Calculations on Zr2PdNi3In2 (space group P-4m2) with MACE-MPA-0 (machine-learned potential) yield a G_VRH of 35.25 GPa, a Young's modulus (Voigt–Reuss–Hill average) of 96.63 GPa, an elastic constant C11 of 193.7 GPa, an elastic constant C12 of 63.87 GPa, an elastic constant C13 of 113.2 GPa and an elastic constant C33 of 152.7 GPa.
With HSE06, we obtain for Mg5ZnO6 (space group P-6m2) (+2% biaxial strain in the (11-20) plane, other dimensions held) a calculated smallest direct gap of 4.353 eV.
Calculations on NaMgBN2 (space group I-4m2) (uniaxially strained by -2.25% along [001]) with HSE06+BSE yield a binding energy of the lowest zero-momentum exciton of 1.173 eV, an energy of the lowest optically active exciton of 3.382 eV and a n at 589 nm including e–h interaction of 1.896.
With vdW-DF3-opt1, we obtain for NiAgSn (space group I4/mmm) a calculated energy gap of 0.00 eV.
Calculations on Si4GeSn3 (space group P2) with PBEsol yield a bulk modulus B0 of 65 GPa.
With LDA, we obtain for InGaP2 (space group P3m1) (under 1 GPa) an average volume per atom of 22.0 A^3/atom.
With PBEsol, we obtain for La2RhSe (space group R-3m) an average volume per atom of 26.6 A^3/atom.
Calculations on CsGaS2 (space group C2) with PET-OMAD-S (machine-learned potential) yield an average volume per atom of 33.6 A^3/atom. Measurements on CsGaS2 (C2/c) find a volume of 30.83 Å³/atom (diffraction).
With r2SCAN, we obtain for Sc2AlGaN4 (space group C2/m) (+2.4% biaxial strain parallel to (001)) a maximum first-shell N–neighbour separation r_max of 2.264 angstrom and an ε⊥ (normal to the (001) plane) of -1.875 %.
Calculations on AlGa3S6 (space group P1) with HSE06 (remark: without LO-TO splitting) yield a highest optical phonon frequency at Γ of 499 cm⁻¹.
With BEEF-vdW, we obtain for Cs2CaH2F2 (space group I4/mmm) a CBM effective mass of 0.66 m0.
With r2SCAN, we obtain for VRu2 (space group Immm) (+0.8% biaxial strain parallel to (100)) a maximum first-shell Ru–neighbour separation r_max of 2.752 angstrom and an ε⊥ (normal to the (100) plane) of -0.709 %.
Calculations on GaAl2N3 (space group I4/mmm) (-2.4% biaxial strain parallel to (001)) with r2SCAN yield a calculated smallest direct gap of 4.360 eV. Experiment gives GaAl2N3 (alloy, P63mc) a band gap of 4.87 eV (film, optical transmittance and reflectance).
With PET-OMat-S (machine-learned potential), we obtain for Zn3Sn (space group R-3m) (remark: without LO-TO splitting) a highest optical phonon frequency at Γ of 177 cm⁻¹.
Calculations on Mg2CdHgS2Se2 (space group Pmm2) (+3% biaxial strain parallel to (010)) with r2SCAN yield an energy relative to the unstrained structure of 12.32 meV atom⁻¹ and an average in-plane stress (tensile positive) of 2.551 GPa.
With rVV10, we obtain for AgMg2BO4 (space group I-42m) a hole eff. mass (directional harmonic avg.) of 1.360 m0.